Computed values

* bismuth silicon oxide [I23]: DFT-PBEsol elastic constant C33 127 GPa, elastic constant C44 25.9 GPa, elastic constant C66 25.9 GPa [expt.: C44 24.7 GPa (cubic, single crystal, 298 K)]
* calcium tantalum oxynitride [Pmc2₁]: B3LYP lattice constant a 7.843 Å, lattice constant b 5.604 Å, lattice constant c 5.730 Å
* Ti2SnC MAX phase [P63/mmc]: rVV10 isotropic shear modulus 89.8 GPa, isotropic Young's modulus 220 GPa, isotropic Poisson's ratio 0.224, elastic constant C11 252 GPa, elastic constant C12 79.6 GPa, elastic constant C13 69.0 GPa [expt.: shear modulus 83.9 GPa, Young's modulus 207.4 GPa, Poisson's ratio 0.24]
* inverse spinel NFO [Imma]: vdW-DF2 isotropic shear modulus 61.0 GPa, isotropic Young's modulus 162 GPa, isotropic Poisson's ratio 0.327 [expt.: NiFe2O4 (Fd-3m): shear modulus 73.4 GPa (polycrystal, 298 K), Young's modulus 180 GPa, Poisson's ratio 0.327 (polycrystal, 298 K)]
* calcite (calcium carbonate): MS2 elastic constant C33 86.3 GPa, elastic constant C44 34.7 GPa, elastic constant C66 47.6 GPa [expt.: C33 85.57 GPa (calcite, single crystal, 300 K), C44 33.5 GPa (calcite), C66 46 GPa (Brillouin scattering)]
* rocksalt rubidium bromide [Fm-3m]: DFT-HSE06 highest phonon at Γ with LO-TO splitting 120 cm⁻¹, LO phonon at Γ 120 cm⁻¹ [expt.: zone-centre LO phonon 129 cm⁻¹ (at 77 or 295 K)]
* paratellurite (tellurium(IV) oxide): DFT-r2SCAN electronic permittivity 5.00 [expt.: electronic permittivity 5.38 (alpha, tetragonal paratellurite, single crystal, along c, 300 K, FT-IR reflectance)]
* defect chalcopyrite cadmium indium telluride [I-4]: DFT-PBEsol volume 34.5 Å³/atom [expt.: volume 34.10 Å³/atom (diffraction)]
* NbS₂Cl₂ [C2/m]: revPBE (remark: it relaxed far from the starting structure) calculated band gap 1.63 eV [expt.: band gap 1.89 eV (single crystal, 298 K, indirect, optical absorption)]
* L21 Cu₂MnIn: DFT-HSE06 spin moment of Mn 4.35 μB
* B2 LuIr: DFT-r2SCAN formation energy -1.01 eV/atom [expt.: formation enthalpy -171 kJ/mol (298 K, high temperature calorimetry)]
* thallium cadmium tin selenide (Tl₂CdSnSe₄) [I-42m], at the r2SCAN+rVV10 geometry: CAM-B3LYP calculated least direct gap 3.49 eV [expt.: band gap 1.39 eV (optical)]
* Na₂ZnGe₂Se₆ [I4/mcm]: vdW-DF-cx lattice constant a 7.724 Å, lattice constant c 18.716 Å [expt.: a = 7.757, c = 18.734 Å (293 K, diffraction)]
* 1T-TiSe2 [P-3m1]: r²SCAN-L lattice constant a 3.561 Å, lattice constant c 6.302 Å [expt.: a = 3.536, c = 6.021 Å (powder X-ray diffraction)]
* dicalcium magnesium disilicate [P-42₁m]: PBE0 calculated least direct gap 7.49 eV
* siderite (ferrous carbonate): r²SCAN+U, Reuss's bound at 300 K bulk modulus 111 GPa [expt.: bulk modulus 123.7 GPa (siderite)]
* orthorhombic praseodymium scandium oxide: BEEF-vdW lattice constant a 5.859 Å, lattice constant b 8.127 Å, lattice constant c 5.659 Å [expt.: a = 5.78, b = 8.025, c = 5.608 Å (diffraction, on the paper's own axes)]
* dimolybdenum nitride [I4₁/amd]: LAK formation energy -0.24 eV/atom [expt.: formation enthalpy -69.61 kJ/mol, or -0.2405 eV/atom (powder, 298 K, combustion calorimetry)]
* cubic rubidium hexaiodotellurate(IV): RPBE calculated band gap 1.66 eV [expt.: Rb2TeI6 (P4/mnc): optical gap 1.46 eV (300 K, diffuse reflectance)]
* α-diantimony trioxide: revPBE+D3 formation energy -1.23 eV/atom [expt.: formation enthalpy -1440.6 kJ/mol for Sb4O6 (cubic, 298 K)]
* diamond-cubic germanium: r²SCAN0 lattice constant a 5.639 Å [expt.: a = 5.658 Å (diamond, 298 K)]
* Pr2Te4O11 [C2/c]: revPBE+D3 volume 15.4 Å³/atom [expt.: volume 15.30 Å³/atom (diffraction)]
* strontium magnesium tetrafluoride [P2₁]: vdW-DF-cx volume 13.4 Å³/atom [expt.: volume 13.31 Å³/atom (298 K, diffraction)]
* NiNb2O6 [Pbcn]: r²SCAN0 calculated band gap 5.57 eV [expt.: band gap 2.2 eV (columbite-type orthorhombic)]